Computed values

| Formula | Symmetry | Method | V/N [Å3/atom] | measured |
|---|---|---|---|---|
| L12 CrPt<sub>3</sub> | Pm-3m | PBE0 | 14.9 | volume = 14.52 Å³/atom (diffraction) |
| CeRh3 | Pm-3m | rev-vdW-DF2 | 16.4 | volume = 16.28 Å³/atom (diffraction) |